PBEsol, with HSE06's band energies predicts that rhombohedral Rb2GeTeO6 (R3, No. 146) has an acoustic-phonon share of the inverse hole mobility 1/μh (nearest 5%) of 5 %, a hole transport relaxation time τh of 2 fs, a mobility of holes in the c direction for tetragonal, trigonal or hexagonal symmetry of 0.0 cm²/(V s), a μp along the axis of maximum hole mobility, from full matrix elements of 1 cm²/(V s), a magnitude of the Seebeck coefficient at a hole concentration of 10¹⁸ cm⁻³ in that model of 810 μV K⁻¹ and a hole density-of-states effective mass (HSE06 bands) of 22.95 m_0.
r2SCAN gives Pr6Ni2N (C2/m) (remark: 4f moments left out; the magnetic order is undecided) a site magnetic moment (max.) of 0.05 Bohr magnetons, a magnetization of 0.03 T, an unsigned degree of spin polarisation at EF of 3 % and an energy by which FM order is favored over the best competing order of 1 meV per magnetic atom.
rev-vdW-DF2 predicts that orthorhombic HfSb (Cmcm, No. 63) has a magnetization M of 0.00 Bohr magnetons per atom.
BSE on r2SCAN gives tetragonal RbCuO (I4/mmm, No. 139) a linear dichroism in O K-edge XAS of 1.75 Mb and a BSE depth of the lowest-energy O K-edge XAS peak below the CBM of 0.7 eV.
r2SCAN predicts that monoclinic Ag5Al6 (C2/m, No. 12) has a bulk modulus B of 102 GPa.
HSE06 gives monoclinic vanadium(IV) oxide (VO2) (C2, No. 5) an atomic volume of 11.4 Å3/atom. In experiments on VO2 (P21/c), the volume is 9.84 Å³/atom (diffraction).
r2SCAN gives orthorhombic Ca2In3Sn3 (Pmmm, No. 47) a mass per unit volume of 6.18 g/cm³, an E_hull (compound itself excluded from the hull) of 41 meV atom⁻¹, a cohesive energy per atom of 3.03 eV per atom and an electronic density of states at the Fermi level N(EF) of 0.48 per eV per atom.
HSE06 gives monoclinic Rb2Mn3O4 (C2/c, No. 15) (remark: without scattering by spins) a κL along a at room temperature (HSE06, BTE) of 1.18 W/(m·K), a lattice thermal conductivity κb at room temperature from HSE06 BTE calculations of 1.53 W/(m·K), a lattice thermal cond. κ_latt ∥ c (T = 300 K, HSE06, Boltzmann eq.) of 1.95 W/(m·K), a direction-averaged LTC in the isotopically pure limit at room temperature (phonon BTE at the HSE06 level) of 1.58 W/(m·K) and a lattice thermal conductivity along the most conductive direction at room temperature from the Boltzmann transport equation with HSE06 of 2.04 W/(m·K).